Computed values

PET-OMat-S (machine-learned potential) predicts that Mn₃Rh (space group Pm-3m) has a volume per atom of 12.8 Å^3/atom.
r2SCAN+SOC predicts that BaSr5Ga6 (space group Cm) has a volume per atom of 35.1 Å^3/atom.
HSE06 gives Cr₃WSb₈ (space group P422) (-1.2% biaxial strain in the (110) plane) a volume per atom of 21.6 Å^3/atom.
OFR2 predicts that As3O4I (space group P4/mmm) has a volume per atom of 14.6 Å^3/atom.
GFN1-xTB (tight binding) predicts that NbPtS₃Se (space group Pm) (remark: doubtful: it relaxed to a cell whose proportions differ from the given one's by over 8%) has a volume per atom of 17.1 Å^3/atom.
MACE-MPA-0 (machine-learned potential) gives MgLaRhSi₂ (space group I-4m2) a volume per atom of 19.0 Å^3/atom.
MACE-MPA-0 (machine-learned potential) predicts that Sn₄N (space group Cmmm) has a volume per atom of 23.4 Å^3/atom.
HSE06 predicts that GdRhH₆ (space group R-3m) has a volume per atom of 8.4 Å^3/atom.
LDA predicts that Mg₂ZnAs₂ (space group P3m1) (-1.5% biaxial strain in the (0001) plane) has a volume per atom of 19.0 Å^3/atom.
GGA-PBEsol gives Ta₂Co (space group I4/mcm) a volume per atom of 15.1 Å^3/atom. When it is measured, the volume is 15.49 Å³/atom (diffraction).
MS-PBEl gives SnGeTe (space group P4/nmm) a volume per atom of 26.3 Å^3/atom.
HSE06 predicts that NaLiBe₂Sb₂ (space group P-3m1) (+1.2% uniaxial strain along [11-20]) has a volume per atom of 20.0 Å^3/atom.